DFT results

HSE06+D3 run on C14H4S12 [P21], -1.6% uniaxial strain along [100] finished: cell volume per atom = 16.6 A^3/atom [lab value: unstrained C14H4S12 (P21): volume = 16.21 Å³/atom (210 K, diffraction)]
DFT-PBEsol run on tetragonal Sc5Ir4Pd [P4/mmm] finished: cell volume per atom = 16.5 A^3/atom
DFT-HSE06 run on monoclinic TlFeSe2 [C2/m], [010] axis strained uniaxially by -3% (remark: not the ground state; doubtful) finished: cell volume per atom = 25.8 A^3/atom [lab value: unstrained TlFeSe2 (C2/m): volume = 25.75 Å³/atom (diffraction)]
DFT-r2SCAN run on MgReF6 [R-3], at 10 GPa finished: cell volume per atom = 10.8 A^3/atom
DFT-r2SCAN run on cubic Zr3ScS4 [Pm-3m] finished: cell volume per atom = 17.8 A^3/atom
HSE06+D3(BJ) run on tetragonal Zr3Se2 [I4/mmm], at 4.5 GPa finished: cell volume per atom = 19.2 A^3/atom
rev-vdW-DF2 run on monoclinic Te (tellurium) [C2/c] finished: cell volume per atom = 37.0 A^3/atom [lab value: Te (P3121): volume = 34.00 Å³/atom (diffraction)]
rVV10 run on triclinic C10H11NTe [P-1] finished: cell volume per atom = 10.4 A^3/atom [lab value: volume = 11.24 Å³/atom (294 K, diffraction)]
PET-OMat-S (machine-learned potential) run on orthorhombic TiMoNiGa5 [Pmm2] finished: cell volume per atom = 14.9 A^3/atom
PET-MAD-S 1.6 (machine-learned potential) run on monoclinic CuWS4 [P2/c], at 2 GPa finished: cell volume per atom = 17.6 A^3/atom
DFT-r2SCAN run on trigonal SrFe2Se6 [P-31m], at 1 GPa (remark: doubtful) finished: cell volume per atom = 23.9 A^3/atom
PET-MAD-S 1.6 (machine-learned potential) run on rhombohedral Ir2AgCu3Al2 [R3m], under biaxial strain of -2% in the (0001) plane finished: cell volume per atom = 12.9 A^3/atom
r2SCAN+rVV10 run on trigonal HgSnSeTe [P3m1] finished: cell volume per atom = 32.5 A^3/atom
DFT-PBEsol run on orthorhombic PbZn3Se3Te [Pmm2] finished: cell volume per atom = 27.3 A^3/atom
BEEF-vdW run on tetragonal SrAgGe3 [I4mm] finished: cell volume per atom = 23.3 A^3/atom
DFT-PBEsol run on rhombohedral V3RuNi3Si5 [R3m] finished: cell volume per atom = 13.7 A^3/atom
r2SCAN+D3(BJ) run on orthorhombic Cs3H2F [Cmcm] finished: cell volume per atom = 29.5 A^3/atom
DFT-r2SCAN run on tetragonal MnFe4Co2Pd [I4/mmm] finished: cell volume per atom = 12.4 A^3/atom
MACE-MPA-0 (machine-learned potential) run on orthorhombic TiNiSi4 [F222] finished: cell volume per atom = 13.0 A^3/atom
DFT-r2SCAN run on NaLiTiF6 [P312] finished: cell volume per atom = 11.3 A^3/atom
SevenNet-l3i5 (machine-learned potential) run on tetragonal Mg2ZrCu [P4/mmm] finished: cell volume per atom = 18.7 A^3/atom
DFT-HSE06 run on rhombohedral InAl6P7 [R3m], [11-20] axis strained uniaxially by +1% finished: cell volume per atom = 21.3 A^3/atom
DFT-PBEsol run on Zr2Ti2CrN5 [Cm], spins up-up-down finished: cell volume per atom = 10.1 A^3/atom
DFT-HSE06 run on tetragonal Ge2SiN4 [I-42d], [001] axis strained uniaxially by +1% finished: cell volume per atom = 10.6 A^3/atom
r2SCAN+D3(BJ) run on monoclinic AlSbSe [P2_1/m] finished: cell volume per atom = 29.3 A^3/atom
MACE-MPA-0 (machine-learned potential) run on orthorhombic PrFeSiGe [Amm2], [001] axis strained uniaxially by -3% finished: cell volume per atom = 18.2 A^3/atom
PET-MAD-S 1.6 (machine-learned potential) run on orthorhombic PdPtB [Fdd2] finished: cell volume per atom = 13.0 A^3/atom
DFT-PBEsol run on tetragonal Y2ZrIr3 [P4/mmm], under biaxial strain of -1% in the (001) plane finished: cell volume per atom = 18.5 A^3/atom
DFT-r2SCAN run on orthorhombic PbSi5 [Fmm2], at 2 GPa finished: cell volume per atom = 23.5 A^3/atom
DFT-PBEsol run on trigonal CsPbInCl6 [P312], under biaxial strain of -1.5% in the (0001) plane finished: cell volume per atom = 35.7 A^3/atom
DFT-PBEsol run on rhombohedral MnNbO3 [R-3c], AFM, alternating (0001) planes finished: cell volume per atom = 11.4 A^3/atom
rVV10 run on tetragonal XeF4 (xenon tetrafluoride) [I4/m], at 2 GPa finished: cell volume per atom = 14.5 A^3/atom